First-principles data

alpha-TeO₂ [P4₁2₁2, no. 92] / DD-r²SCANH with spin-orbit coupling / calculated band gap: 4.70 eV; vs measured: optical gap 3.69 eV (from a Tauc plot for an indirect gap, at room temperature, by diffuse reflectance, on a powder)
Ni4GaSi [Pmn21] / DFT-r2SCAN / net moment: 0.00 μB/atom